{"formula": "ordered In0.25Ga0.75As0.5Sb0.5", "sg": "Cmm2", "case": "(001) biaxial strain, ε_∥ = +2%, ε_⊥ = 0", "xc": "SevenNet-0 (machine-learned potential)", "strain-induced change in total energy [meV per atom]": 6.423, "average in-plane normal stress (+ tensile, − compressive) [GPa]": 1.756}
{"formula": "rock-salt InTe", "xc": "r2SCAN", "near-Fermi-level density of states (DOS, window half-width ≈ 0.2 eV) [states/eV per atom]": 0.469}
{"formula": "YLiOS", "sg": "P3m1", "xc": "r2SCAN", "ΔH_f [eV per atom]": -2.56}
{"formula": "InNa3Se2", "sg": "Pmmm", "xc": "LDA", "ΔH_f [eV per atom]": -0.58}
{"formula": "Hf2Ni2Sn", "sg": "P4/mbm", "case": "under uniaxial strain of +2.25% in the [100] direction", "xc": "PBE", "cell volume per atom [Å³ per atom]": 17.1}
{"formula": "Sc2O3", "sg": "R-3c", "xc": "rigid-ion Morse (force field)", "remark": "without LO-TO splitting", "maximum zone-center phonon frequency (no LO-TO splitting) [cm-1]": 755, "measured": "Sc2O3 (Ia-3): highest zone-centre phonon 669 cm⁻¹ (powder, Raman)"}
{"formula": "LiInTe2", "sg": "I4/mcm", "xc": "PET-MAD-S 1.6 (machine-learned potential)", "remark": "without LO-TO splitting", "maximum zone-center phonon frequency (no LO-TO splitting) [cm-1]": 192}
{"formula": "Re2MoO9", "sg": "I4/mmm", "case": "I4/mmm order with 67% unlike pairs", "xc": "PBE", "cell volume per atom [Å³ per atom]": 13.6}